{"formula": "GaAl₅P₆", "sg": "R3", "case": "substitutional Ni impurity at the Al site (Ni_{Al}) (site 2 of 3), 1 out of 20", "xc": "r2SCAN", "net spin moment of the cell [μB]": 3, "largest spin moment on one atom [μB]": 1.319}
{"formula": "Mg₂LaNbN₄", "sg": "Pmn2₁", "xc": "HSE06", "theoretical widest gap near the Fermi level [eV]": 3.537, "theoretical gap between filled and empty levels [eV]": 3.537}
{"formula": "chalcopyrite AgGaSe₂", "case": "substitutional Cd impurity at the Ag site (Cd_{Ag}), 1 out of 8", "xc": "r2SCAN", "theoretical widest gap near the Fermi level [eV]": 0.686, "theoretical gap between filled and empty levels [eV]": 0.000, "expt.": "undoped AgGaSe2 (I-42d): band gap = 1.7 eV (optical absorption edge)"}
{"formula": "ZrNb₃Ru", "sg": "R3m", "xc": "PET-OMAD-S (machine-learned potential)", "volume [Å³ per atom]": 17}
{"formula": "Zr₅Sn₃C", "sg": "P6₃/mcm", "xc": "HSE06", "density of states within about 0.4 eV of the Fermi level [states/eV per atom]": 0.445}
{"formula": "FeAlO4", "sg": "I41md", "case": "(100) surface, 9.3 Å film", "xc": "r2SCAN", "remark": "not the ground state", "work function [eV]": 7.8}
{"formula": "Ca₃Al₂Si₂", "sg": "C2/m", "case": "substitutional Zn impurity at the Al site (Zn_{Al}), 1 out of 10", "xc": "r2SCAN+D3(BJ)-ATM", "density of states within about 0.4 eV of the Fermi level [states/eV per atom]": 0.271}
{"formula": "Ag₇Cu₂", "sg": "C2/m", "xc": "MS0", "remark": "doubtful: it includes the strain energy of another functional's geometry", "formation energy [eV per atom]": 0.0}
{"formula": "Sc₄RhPd₂In", "sg": "R3̄m", "xc": "TM", "density of states within about 0.4 eV of the Fermi level [states/eV per atom]": 0.649}
{"formula": "Ru₂Co₃Cu₅", "sg": "P6̄m2", "case": "substitutional Pt impurity at the Ru site (Pt_{Ru}), 16.7% Pt-doped", "xc": "r2SCAN", "density of states within about 0.4 eV of the Fermi level [states/eV per atom]": 0.676, "spin polarisation near the Fermi level [%]": -11.98, "net spin moment of the cell [μB]": 16.21, "largest spin moment on one atom [μB]": 1.893}
{"formula": "Y₂Pd₂Al(101) surface", "sg": "P4/mbm", "case": "11.7 Å slab", "xc": "optB88-vdW", "remark": "doubtful: it includes the strain energy of another functional's geometry", "surface energy [J/m²]": 1.4}
{"formula": "Sc5IrIn4", "sg": "P4/mmm", "case": "(110) surface, 4.5 Å film", "xc": "PBEsol", "surface energy [J/m²]": 1.2}
{"formula": "PdNi₂(101̄0) surface", "sg": "P3̄m1", "case": "6.7 Å slab", "xc": "EAM (force field)", "surface energy [J/m²]": 1.7}
{"formula": "SnCr₂Te₄", "sg": "I4₁/amd", "case": "neutral Te vacancy defect (v_{Te}), supercell of 28 atoms", "xc": "AM05", "remark": "doubtful: the moment doesn't fit the electron count, so bands are partly filled on this k-mesh", "net spin moment of the cell [μB]": 26.85, "largest spin moment on one atom [μB]": 3.660}
{"formula": "AgRhGeS₄", "sg": "Imma", "case": "substitutional As impurity at the S site (As_{S}) (next to 1 Ag, 1 Ge and 2 Rh), 1 out of 16", "xc": "HSE06", "remark": "doubtful: the cell isn't fully relaxed", "theoretical widest gap near the Fermi level [eV]": 0.655, "theoretical gap between filled and empty levels [eV]": 0.000, "net spin moment of the cell [μB]": 0.750, "largest spin moment on one atom [μB]": 0.164}
{"formula": "RbTlAu₂I₄(001) surface", "sg": "I222", "case": "8.7 Å slab", "xc": "r2SCAN", "ionization energy [eV]": 6.1}